Simulation summary

## cubic spinel Ge$_{3}$N$_{4}$, +2% uniaxial strain along [110], other dimensions held
LDA results
remark: doubtful
hole effective mass (harmonic mean over directions): 0.888 m_e

## NbMoPt6 (space group P-6m2), -2% uniaxial strain along [0001]
r2SCAN results
average strain perpendicular to the loading direction: 0.610 %

## Fe (space group I4/mmm), -3% biaxial strain in the (100) plane
PET-OMat-S (machine-learned potential) results
remark: doubtful
strain energy: 27.98 meV atom⁻¹
avg. in-plane stress (+ = tension): -16.57 GPa

## NaLiS$_{2}$ (space group P3m1, trigonal), +1.5% biaxial strain in the (0001) plane, other dimensions held
PBEsol results
hole effective mass (harmonic mean over directions): 1.476 m_e
strain energy: 1.828 meV atom⁻¹
avg. in-plane stress (+ = tension): 1.266 GPa

## Na$_{2}$AlBC$_{2}$ (space group P$\bar{6}$m2, hexagonal)
MACE-MPA-0 (machine-learned potential) results
average volume per atom: 12.4 Å3/atom

## Ag$_{5}$PdSn$_{2}$ (space group Pmm2, orthorhombic)
MACE-MPA-0 (machine-learned potential) results
bulk modulus B: 72 GPa

## Mn (space group Fm$\bar{3}$m, cubic)
SevenNet-l3i5 (machine-learned potential) results
longitudinal sound speed in the polycrystalline material: 7.072 km/s
S-wave velocity of the polycrystalline material: 3.631 km/s
Θ$_{D}$ (elastic): 547.9 K
measured: Mn (A12, I-43m): transverse speed of sound = 3280 m/s; Mn (I-43m): longitudinal speed of sound = 5.56 km/s (298 K), Debye temperature = 410 K (low-temperature value)

## HfSnS$_{4}$, sheet
HSE06 results
computed direct band gap: 1.837 eV

## Y$_{2}$V$_{2}$AlSb (space group Amm2, orthorhombic)
PBEsol results
remark: not the ground state
ΔH$_{f}$: -0.23 eV atom⁻¹

## Ga$_{4}$P$_{3}$As (space group Amm2, orthorhombic), on the lattice of Ga4P3Sb
HSE06 results
computed direct band gap: 1.491 eV

## SiO$_{2}$ (space group Pna2$_{1}$, orthorhombic), -1.5% uniaxial strain along [001]
PBE results
average volume per atom: 15.2 Å3/atom
measured: unstrained SiO2 (P3121): volume = 12.58 Å³/atom (diffraction)

## La$_{2}$YLuO$_{6}$ (space group P3m1, trigonal), -3% biaxial strain in the (0001) plane, other dimensions held
PBE results
average electron effective mass: 1.54 m_e

## HfCo$_{6}$Ge$_{4}$Si$_{2}$ (space group P$\bar{6}$m2, hexagonal)
TPSS results
remark: doubtful: it includes the strain energy of another functional's geometry
ΔH$_{f}$: -0.46 eV atom⁻¹

## GeSi$_{3}$O$_{8}$ (space group Pmm2, orthorhombic)
PBEsol results
average volume per atom: 8.2 Å3/atom

## ZrTa$_{2}$NbN$_{4}$ (space group Cmmm, orthorhombic), at 3 GPa
MACE-MPA-0 (machine-learned potential) results
average volume per atom: 11.2 Å3/atom

## Cd$_{2}$NiGaO$_{5}$ (space group Ima2, orthorhombic)
PBE+U results
ΔH$_{f}$: -1.46 eV atom⁻¹

## BaNiP (space group P2$_{1}$3, cubic)
PBE results
average volume per atom: 21.4 Å3/atom

## V2AlC MAX phase (space group P63/mmc), +2.4% uniaxial strain along [11-20]
rVV10 results
average volume per atom: 12.3 Å3/atom

## WMoSSe$_{3}$ (space group P3m1, trigonal), +1.5% biaxial strain in the (0001) plane
HSE06@PBE results
computed direct band gap: 1.620 eV

## Ca$_{3}$AsF$_{3}$ (space group Pm$\bar{3}$m, cubic)
PET-MAD-S 1.6 (machine-learned potential) results
isotropic shear modulus μ (Hill approximation): 33.30 GPa
VRH Young's modulus: 80.13 GPa
C$_{11}$: 103.0 GPa
C$_{12}$: 16.01 GPa
C$_{44}$: 27.83 GPa
Poisson's ratio (Hill): 0.203

## In$_{3}$Al$_{3}$Sb$_{3}$PAs$_{2}$ (space group Cm, monoclinic), at 1 GPa
PBEsol results
unit-cell edge length a: 15.89 Å
lattice constant b: 4.235 Å
lattice parameter c: 10.15 Å
mass per unit volume: 4.913 g/cm3
mean nearest-neighbour (NN) spacing: 2.550 Å
shortest bond length from Al to its first coordination sphere: 2.399 Å

## MgGa$_{2}$C$_{2}$ (space group P$\bar{6}$m2, hexagonal)
PBEsol results
average volume per atom: 13.4 Å3/atom

## B1 LiF
r²SCAN+SOC results
computed E$_{g}$: 10.31 eV
measured: band gap = 13.7 eV (rock salt, mostly low-temperature values)

## SnGeSi6 (space group Pm), +1.5% uniaxial strain along [010], other dimensions held
HSE06 results
remark: doubtful: the step to a band edge, which was taken from another method's bands, may not hold here
computed direct band gap: 0.967 eV